Calculated properties

PET-MAD-S 1.6 (machine-learned potential) predicts that ordered SnGe1.5Si0.5N4 in #6 (+1% biaxial strain parallel to (001)) has a V/N of 13.4 Å3/atom. DFT (r2SCAN) gives N3Nb2Zr in #10 a formation energy per atom of -1.43 eV atom⁻¹. DFT (PBEsol) predicts that BeHg2STe2 in #44 has a calculated band gap Eg of 0.00 eV. PET-OMAD-S (machine-learned potential) gives HfTa2Nb2C5 in Cm (+0.8% biaxial strain in the (001) plane) an elastic strain energy of 2.325 meV per atom and a ⟨σ∥⟩ (tension positive) of 4.165 GPa. PBE0 gives ordered Hf0.25Zr0.75O2 in #121 (biaxially strained by -3.6% in the (001) plane, cell otherwise fixed) a calculated band gap Eg of 6.80 eV. HSE06@PBE predicts that vacancy-ordered double perovskite Cs2TeCl6 in Fm-3m (-0.5% uniaxial strain along [110]) has a calculated direct band gap of 3.626 eV. BLYP gives AuInSeTe in #160 a V/N of 35.0 Å3/atom. DFT (PBE) predicts that AlCo6Mo in #187 (biaxially strained by +1.6% in the (11-20) plane, cell otherwise fixed) has an average nearest-neighbour interatomic distance of 2.514 Å, a shortest Mo–neighbor distance in the first coordination shell of 2.540 Å and a longest Mo bond length in the first coordination shell of 2.582 Å. DFT (PBEsol) predicts that Ag3Co3Sb2 in #99 has a theoretical density of 9.898 g/cm^3, an average nearest-neighbour interatomic distance of 2.630 Å, an a-axis lattice constant of 3.956 Å, a unit-cell parameter c of 7.976 Å and a mean bond length between the Ag site and its 12 nearest neighbours of 2.913 Å. DFT (PBEsol) predicts that SbTeTh in #129 (-1% biaxial strain parallel to (100)) has an elastic strain energy of 1.493 meV per atom and a ⟨σ∥⟩ (tension positive) of -0.907 GPa. AM05 gives matlockite-type BaClF in #129 a V/N of 23.5 Å3/atom. As measured, BaClF (P4/nmm) has a volume of 23.56 Å³/atom (diffraction). DFT (PBEsol) predicts that CuInPCl in I212121 (-1% biaxial strain in the (001) plane) has an elastic strain energy of 1.108 meV per atom. hybrid DFT (HSE06) gives a nanosheet of ordered WS1.5Se0.5 (+3% in-plane biaxial strain) (remark: doubtful) an E_vac − E_VBM of 5.65 eV. MACE-MPA-0 (machine-learned potential) gives PtW3 in #221 a longitudinal wave velocity of the polycrystalline aggregate of 4.670 km s⁻¹, a vt (polycrystal) of 2.167 km s⁻¹ and a Debye characteristic temperature from elastic data of 290.0 K. DFT (PBEsol) predicts that CCr4Mo4N7 in #156 (+2% biaxial strain parallel to (0001)) (remark: doubtful) has a DOS near EF (about ±0.4 eV) of 0.622 states/eV per atom. DFT (PBEsol) predicts that ordered Mg0.5Zn0.5O in #156 (under uniaxial strain of +3% in the [0001] direction) (remark: without LO-TO splitting) has a highest phonon wavenumber at q = 0 (without LO–TO splitting) of 526 cm-1. rev-vdW-DF2 gives antimonselite (Sb2Se3) (-2.25% biaxial strain parallel to (100)) a V/N of 26.9 Å3/atom. Measurements on unstrained Sb2Se3 (Pnma) find a volume of 27.09 Å³/atom (diffraction). rVV10 gives MoS4V in #12 a V/N of 18.0 Å3/atom. HSE06@PBE predicts that a nanosheet of ordered Hf0.5Zr0.5S2 (uniaxially strained by +1.6% along a shortest lattice vector) has an E_vac − E_VBM of 6.88 eV. PET-MAD-S 1.6 (machine-learned potential) gives ordered Ge0.25Si0.75 in #10 (biaxially strained by +2.4% in the (001) plane, cell otherwise fixed) an elastic strain energy of 14.83 meV per atom and a ⟨σ∥⟩ (tension positive) of 4.512 GPa. DFT (PBEsol) gives vacancy-ordered double perovskite K2PtBr6 in Fm-3m a V/N of 29.9 Å3/atom. Measurements on it find a volume of 30.80 Å³/atom (diffraction). PET-OMAD-S (machine-learned potential) gives BaO6PbSnZr in #216 a V/N of 14.1 Å3/atom. PBE+D3(BJ) gives CdNSe3 in #12 a theoretical density of 5.577 g/cm^3, an average nearest-neighbour interatomic distance of 2.064 Å, an a-axis lattice constant of 6.150 Å, a cell parameter along the b axis of 10.64 Å, a unit-cell parameter c of 7.011 Å and a lattice parameter β (conventional cell) of 109.4 deg. PET-OMat-S (machine-learned potential) predicts that F4MgNi in #65 has a G_Hill of 38.89 GPa and a modulus of elasticity (Hill average) of 103.2 GPa. DFT-LDA gives ordered Mo0.5W0.5S0.5Se1.5 in #156 (remark: doubtful: it includes the strain energy of another functional's geometry) a formation energy per atom of -0.74 eV atom⁻¹. SCAN predicts that AgAuCu2In2 in #187 has a calculated band gap Eg of 0.00 eV. revTPSS gives rock-salt InSb in #225 a DOS near EF (about ±0.4 eV) of 0.579 states/eV per atom and an energy relative to wurtzite of 50.04 meV per atom. DFT (PBE) gives a nanosheet of SSeSn an electron affinity of 5.34 eV. RPBE gives AsS9Sb2Tl9 in #156 a conduction-band effective mass of 0.60 m₀. SCAN predicts that ordered In0.5Ga0.5As in #8 (remark: doubtful: it includes the strain energy of another functional's geometry) has a formation energy per atom of -0.33 eV atom⁻¹. PBE+D3(BJ) predicts that ordered ZrI1.5Br1.5 in #6 (at a pressure of 1 GPa) has a longest I bond length in the first coordination shell of 2.886 Å and a volumetric strain of -6.316 %. PBE+D3(BJ) predicts that Mg2Zn2STe3 in Pm (+0.8% biaxial strain in the (001) plane) has a mh* (harmonic average over directions) of 0.291 m₀.